Calculated properties

In the lab, unstrained ZnTe (P63mc) shows a volume of 27.59 Å³/atom (diffraction).
Q: What does PBE+D3(BJ) give for hexagonal zinc telluride in P63mc (+1% biaxial strain in the (0001) plane)?
A: The V/N is 28.7 Å³/atom.

Task: estimate the MACE-MPA-0 (machine-learned potential) result for Nb2NAsO in P2/m (at 6 GPa) (remark: doubtful: it relaxed to a cell whose proportions differ from the given one's by over 8%).
Answer: V/N 18.2 Å³/atom

Task: estimate the DFT (PBEsol) result for strontium lead titanium oxide (SrPbTi2O6) in Imm2.
Answer: V/N 12.1 Å³/atom

Q: What does DFT (r2SCAN) give for titanium yttrium scandium oxide (TiYSc2O6) in R32?
A: The V/N is 12.3 Å³/atom.

Task: estimate the DFT (PBEsol) result for hafnium platinum nickel germanide (Hf2PtNiGe2) in P-4m2.
Answer: V/N 17.7 Å³/atom

Task: estimate the DFT (LDA) result for Pb8S2Se3Te3 in Pmm2.
Answer: V/N 28.7 Å³/atom

Task: estimate the rVV10 result for TaPtS2Se2 in C2/m.
Answer: V/N 22.2 Å³/atom

Q: What does DFT (PBE) give for HfFe6Ge6-type LuMn6Sn6?
A: The V/N is 17.6 Å³/atom.

Task: estimate the DFT (PBEsol) result for lithium magnesium manganese oxide (LiMg2Mn3O8) in R3m (at 10 GPa).
Answer: V/N 9.3 Å³/atom

Q: What does DFT (LDA) give for titanium monosilicide (TiSi) in Cmmm (+1% uniaxial strain along [001])?
A: The V/N is 13.8 Å³/atom.

Task: estimate the DFT (PBEsol) result for Bi4TeSe3 in R-3m (-1% biaxial strain in the (0001) plane).
Answer: V/N 28.1 Å³/atom

Task: estimate the MACE-MPA-0 (machine-learned potential) result for strontium scandium lead oxide (SrSc2PbO6) in P4/mmm (at 3 GPa).
Answer: V/N 13.8 Å³/atom